DFT results

## GeSi$_{3}$O$_{8}$ (space group Immm)
DFT (PBE) results
cell volume per atom: 9 A^3/atom

## InGaPSb (space group R3m)
DFT (PBE) results
lattice parameter a: 4.287 Å
c-axis lattice parameter: 21.43 Å
mass per unit volume: 4.927 g cm⁻³
⟨d$_{NN}$⟩: 2.594 Å

## GeZn$_{2}$O$_{3}$ (space group Cm), fixed CdZn$_{2}$O$_{3}$ cell
RPBE results
calculated minimum direct band gap: 1.125 eV

## rhombohedral GeSe
SCAN results
cell volume per atom: 23 A^3/atom
experiment: GeSe (Pnma): volume 22.91 Å³/atom (diffraction)

## ZrSnSe$_{2}$Te$_{2}$, freestanding sheet, strained +3% along both in-plane axes
DFT (r2SCAN) results
calculated energy band gap: 0.0 eV

## Lu$_{2}$PdNiGe$_{2}$ (space group Pmmn)
DFT (PBE) results
cell volume per atom: 18 A^3/atom

## In$_{2}$GaAsN$_{4}$ (space group I-4)
SevenNet-l3i5 (machine-learned potential) results
formation energy: 0.2 eV per atom

## Hg6S2Se3Te (space group P3m1), on the lattice of Cd6S2Se3Te
DFT (PBE) results
calculated energy band gap: 0.0 eV

## Cd$_{6}$S$_{3}$SeTe$_{2}$ (space group P3m1), (11-20) biaxial strain, ε = +2%
DFT-LDA results
ε$_{⊥}$ (normal to the (11-20) plane): -2.115 %

## AgCu4NiSn2 (space group Pm), -0.8% biaxial strain in the (010) plane
DFT (r2SCAN) results
lattice parameter a: 4.792 Å
b-axis length: 4.390 Å
c-axis lattice parameter: 5.496 Å
mass per unit volume: 9.453 g cm⁻³
⟨d$_{NN}$⟩: 2.622 Å
minimum first-shell distance around Sn: 2.627 Å

## KLaZr$_{2}$O$_{6}$ (space group P4/mmm)
DFT-LDA results
calculated energy band gap: 3.0 eV

## Mn$_{3}$Co$_{2}$Pt$_{5}$ (space group P2/m)
DFT (PBE) results
mean density of states in a window of roughly ±0.2 eV centred on E$_{F}$: 0.827 states/eV per atom
spin polarization near E$_{F}$: -18.21 %
max. atomic spin moment m$_{s}$: 3.633 μ_B

## Ca$_{3}$BiCl$_{3}$ (space group Pm-3m)
DFT (r2SCAN) results
average electron effective mass: 0.47 mₑ

## Hf3MoSi4 (space group Pm)
DFT (PBE) results
net magnetization: 0.1 Bohr magnetons per atom

## Ba$_{2}$SnTiO$_{6}$ (space group P4/mmm), (110) biaxial strain, ε = +1%
DFT (PBE) results
cell volume per atom: 14 A^3/atom

## InS, sheet, on the lattice of InSe
HSE06@PBE results
calculated minimum direct band gap: 2.088 eV

## cubic AlN (space group F-43m), (110) biaxial strain, ε = -0.8%
MEAM (force field) results
strain energy: 1.383 meV atom⁻¹
average of the two in-plane principal stresses (tension taken as positive): -2.625 GPa

## TaSbO$_{5}$ (space group I4mm)
DFT (PBEsol) results
calculated minimum direct band gap: 1.933 eV

## WRu$_{4}$Ir (space group Amm2), under uniaxial strain of -3.6% in the [100] direction, other dimensions fixed
DFT (PBE) results
mean density of states in a window of roughly ±0.2 eV centred on E$_{F}$: 0.784 states/eV per atom

## HfZrTi$_{2}$O$_{8}$ (space group Cm)
PBE0 results
calculated minimum direct band gap: 5.322 eV

## InGaScAlO$_{6}$ (space group R3)
DFT (PBE) results
remark: doubtful: it includes the strain energy of another functional's geometry
formation energy: -2.4 eV per atom

## BaPdZnAs2 (space group C2/m)
PET-OMAD-S (machine-learned potential) results
formation energy: -0.7 eV per atom

## TaNbO5 (space group P2/m)
HSE06@PBE results
calculated energy band gap: 3.7 eV

## Cd$_{2}$SeTe (space group P3m1), at p = 2 GPa
DFT-LDA results
lowest ω$_{opt}$(Γ) (< 0 if imaginary): 20.78 1/cm

## MoS$_{2}$, freestanding sheet
WC results
CBM depth below vacuum: 4.2 eV

## GeSi2 (space group P3m1)
DFT (PBEsol) results
Debye characteristic temperature from elastic data: 497.1 K

## WGe2 (space group I4/mmm)
PBE+rVV10L results
remark: doubtful: it includes the strain energy of another functional's geometry
formation energy: 0.0 eV per atom

## Mn$_{3}$RuSi$_{4}$ (space group R3), at p = 4 GPa
DFT (PBE) results
mean density of states in a window of roughly ±0.2 eV centred on E$_{F}$: 0.623 states/eV per atom
spin polarization near E$_{F}$: -50.79 %
max. atomic spin moment m$_{s}$: 0.964 μ_B

## Li2InGaO4 (space group P-6m2)
DFT (PBE) results
formation energy: -1.7 eV per atom

## Li$_{4}$ZrS$_{3}$O (space group Cmc2$_{1}$)
DFT (PBE) results
remark: doubtful
average electron effective mass: 1.79 mₑ

## SrCaO$_{2}$ (space group P-6m2), under uniaxial strain of -1% in the [1-100] direction
PET-OMAD-S+D3(BJ) (machine-learned potential) results
cell volume per atom: 14 A^3/atom

## Bi (space group I4$_{1}$/amd)
DFT (PBEsol) results
mean density of states in a window of roughly ±0.2 eV centred on E$_{F}$: 0.526 states/eV per atom
⟨v$_{F}$⟩: 14.76 10⁵ m/s